Computed values

1. alpha-cobaltous sulfate, non-spin-polarized: r2SCAN unit-cell parameter a 5.138 Å, unit cell dimension b 7.734 Å, cell parameter along the c axis 6.128 Å, theoretical density 4.227 g/cm³, mean nearest-neighbor separation 1.556 Å [expt.: CoSO4 (Cmcm): a = 5.198 Å (298 K, powder X-ray diffraction, on the paper's own axes); CoSO4 (low-temperature orthorhombic, NiSO4 type, Cmcm): density = 3.87 g/cm³ (powder, 298 K)]
2. hexagonal titanium(IV) carbide [P63/mmc], (10-10)-plane biaxial strain: -1%: PBEsol average volume per atom 12 Å^3/atom [expt.: unstrained TiC (Fm-3m): volume = 10.13 Å³/atom (diffraction)]
3. cubic RbNiF3 [Pm-3m]: PBE formation energy from the elements -2.2 eV per atom
4. NiBr2, sheet: HSE06 electron affinity 3.9 eV